| compound | symmetry | case | theory | remark | result | experiment |
|---|---|---|---|---|---|---|
| potassium scandium niobium oxide (KScNb$_2$O$_6$) | I-42m, No. 121 | - | SevenNet-0 (machine-learned potential) | - | V/N 12.4 A^3/atom | - |
| titanium platinum selenide (TiPt$_2$Se$_6$) | P-3m1, No. 164 | biaxially strained by -2.4% in the (0001) plane | GFN1-xTB (tight binding) | - | near-Fermi-level density of states (DOS, window half-width ≈ 0.2 eV) 0.931 states/eV per atom; total energy per atom referenced to zero strain 6.455 meV atom⁻¹; average in-plane normal stress (+ tensile, − compressive) -2.159 GPa | - |
| iron(III) antimonate | Cmmm, No. 65 | under uniaxial strain of +2.4% in the [010] direction, other dimensions fixed | rSCAN | - | magnetic moment 0.00 μ_B/atom | - |
| indium aluminum carbide (InAl$_3$C$_3$) | P-6m2, No. 187 | -0.75% uniaxial deformation along [1-100] | PBE | - | calculated VBM–CBM gap 0.00 eV | - |
| Ag3AsS3 | R3c | -2.4% biaxial strain in the (0001) plane | TPSS | doubtful | effective mass of electrons 0.47 m0 | - |
| Ge3Sn | Fm-3m | on the lattice of Ni3Sn | LDA | - | calculated VBM–CBM gap 0.00 eV | - |
| kalsilite KAlSiO$_4$ | P31c, No. 159 | - | PBEsol | - | calculated VBM–CBM gap 4.52 eV | - |
| Rh2CoSi4 | Pnma | - | PBE | - | magnetic moment 0.00 μ_B/atom | - |
| Pb2TeS | R-3m | +3% biaxial strain in the (0001) plane, other dimensions held | PBE0 | - | calculated direct gap E$_g$,dir 1.778 eV | - |
| intermetallic CrNiHgZn | P4mm, No. 99 | 8 GPa | SevenNet-l3i5 (machine-learned potential) | - | V/N 14.0 A^3/atom | - |
| NaLiMn2S4 | Pmm2 | +0.5% biaxial strain in the (001) plane | vdW-DF2 | not the ground state | magnetic moment 0.99 μ_B/atom | - |
| GeSb2S4 | - | sheet, -1.2% uniaxial strain in its plane, at right angles to a shortest lattice vector | rev-vdW-DF2 | doubtful | conduction band minimum below the vacuum level 5.08 eV | - |
| chalcopyrite CuGaSe2 | I-42d | +1% uniaxial strain along [001] | PET-OMAD-S+D3(BJ) (machine-learned potential) | - | V/N 20.8 A^3/atom | unstrained CuGaSe2 (I-42d): volume 21.76 Å³/atom (293 K, diffraction) |
| TaMoPt2Se8 | P-6m2 | +1.6% uniaxial strain along [1-100], other dimensions held | rev-vdW-DF2 | - | near-Fermi-level density of states (DOS, window half-width ≈ 0.4 eV) 0.554 states/eV per atom; total energy per atom referenced to zero strain 1.855 meV atom⁻¹; σ (uniaxial, tension positive) 1.752 GPa | - |
| intermetallic MnCoNi$_6$ | Pmm2, No. 25 | - | MEAM (force field) | without LO-TO splitting | maximum zone-center phonon frequency (no LO-TO splitting) 296 cm⁻¹ | - |
| hafnium tungsten molybdenum nitride (Hf$_2$WMo$_3$N$_6$) | P3m1, No. 156 | 2 GPa | PET-MAD-S 1.6 (machine-learned potential) | - | V/N 10.6 A^3/atom | - |
| Co2Pt3Si10 | I4/mmm | -2.4% biaxial strain in the (001) plane | PBEsol | - | V/N 14.2 A^3/atom | - |
| intermetallic PdAu | R-3m, No. 166 | - | PBE | doubtful | near-Fermi-level density of states (DOS, window half-width ≈ 0.2 eV) 0.638 states/eV per atom | - |
| HfZrS4 | Pc | on the lattice of HfTiS4 | PBE | - | hole effective mass (harmonic mean over directions) 0.453 m0 | - |
| Al2PAs | P-4m2 | - | HSE06 | - | calculated direct gap E$_g$,dir 2.176 eV | - |
| intermetallic Ni$_3$Fe | Fm-3m, No. 225 | - | r2SCAN | doubtful: it includes the strain energy of another functional's geometry | energy difference ΔE with respect to the R-3m phase 18.60 meV atom⁻¹ | - |
| MnBi2Te4 | R-3m | +1.5% uniaxial strain along [11-20] | PBE+D3(BJ) | not the ground state | magnetic moment 0.71 μ_B/atom | - |
| MgHgPBr | R3m | - | PET-OMat-S (machine-learned potential) | without LO-TO splitting | maximum zone-center phonon frequency (no LO-TO splitting) 351 cm⁻¹ | - |
| lead zirconium tin oxide (Pb$_2$ZrSnO$_6$) | Pmm2, No. 25 | under biaxial strain of +1% in the (001) plane, other dimensions fixed | PBE | - | effective mass of electrons 0.46 m0 | - |
| Nb2Si3C3Sn2 | R3m | - | r2SCAN | - | near-Fermi-level density of states (DOS, window half-width ≈ 0.2 eV) 0.552 states/eV per atom | - |
| cubic scandium mononitride | - | biaxially strained by -1% in the (001) plane | PBE | - | lowest optical phonon frequency at Γ (imaginary shown as negative) 262.1 cm⁻¹ | - |
| HfSiC$_2$ | R3m, No. 160 | - | PET-OMAD-S (machine-learned potential) | doubtful: the cell is unstable against strain in DFT | elastic tensor component C$_{44}$ 21.16 GPa; Poisson's ratio (Voigt–Reuss–Hill average) 0.353 | - |
| gallium vanadate | Pmc2$_1$, No. 26 | - | PBE | - | cell length a 2.884 angstrom; lattice constant b 4.891 angstrom; lattice constant c 9.755 angstrom; crystal density 4.457 g cm⁻³; average nearest-neighbor distance 1.871 angstrom | - |
| Zn$_3$S$_2$Te | P3m1, No. 156 | biaxially strained by +2% in the (0001) plane | Stillinger-Weber (force field) | - | total energy per atom referenced to zero strain 11.31 meV atom⁻¹; average in-plane normal stress (+ tensile, − compressive) 3.808 GPa | - |
| cesium tetrabromozincate | Pnma, No. 62 | - | r2SCAN | - | hole effective mass (harmonic mean over directions) 1.102 m0 | - |
| zinc tin nitride | R3m, No. 160 | biaxially strained by +2.25% in the (11-20) plane | PBE | - | lattice constant c 17.00 angstrom; crystal density 6.065 g cm⁻³; average nearest-neighbor distance 2.080 angstrom; shortest N nearest-neighbour distance 2.053 angstrom; distance from nitrogen to the furthest atom in its first coordination sphere 2.195 angstrom; perpendicular strain ε$_⊥$ along the (11-20) normal -1.354 % | - |
| B3 silver(I) bromide | - | - | PBE | - | birefringence (n$_e$ − n$_o$) 0.000 | - |